compound & space group & functional & atomic volume [Å^3/atom] & experiment \\
\hline
monoclinic K$_2$Pd$_6$Sb & C2/m, #12 & r²SCAN & 20.1 & - \\
cubic Sc$_3$BeBi & Pm-3m, #221 & r2SCAN+rVV10 & 22.2 & - \\
rhombohedral Ba$_3$PdO & R-3c, #167 & r2SCAN+rVV10 & 29.3 & - \\
hexagonal CaY$_2$Cu$_3$Si$_3$ & P-6m2, #187 & r²SCAN & 19.2 & - \\
WBe71 & P-62m & r²SCAN & 8.1 & - \\
LaPtP & I41md & r²SCAN & 21.2 & - \\
orthorhombic MnFeP & - & r²SCAN & 11.6 & - \\
orthorhombic LaCu$_4$Al & Cmmm, #65 & BEEF-vdW & 17.0 & - \\
orthorhombic CoIrCl$_6$ & F222, #22 & r2SCAN+rVV10 & 27.3 & - \\
B2 IrAl & - & r²SCAN & 13.4 & - \\
hexagonal SrCu$_2$ & P6/mmm, #191 & GGA-PBE & 22.6 & - \\
SrMgGe & Pnma & r²SCAN & 25.8 & - \\
hexagonal Zr$_3$Ru$_2$CuSn$_3$ & P-62m, #189 & r²SCAN & 18.7 & - \\
Nd4Ni2PbSb3 & Cmm2 & r²SCAN & 27.0 & - \\
calcite LuBO$_3$ & R-3c, #167 & r²SCAN & 11.3 & volume 11.31 Å³/atom (diffraction) \\
CaThSc2Si2 & P4/nmm & r²SCAN & 24.3 & - \\